How well do first-principles methods describe CuC6O2NH4 (Fdd2)?

### Volume
| source | value | notes |
|---|---|---|
| r2SCAN+rVV10 | 10.36 Å³/atom | calculated |
| expt. | 11.05 Å³/atom | 296 K, diffraction |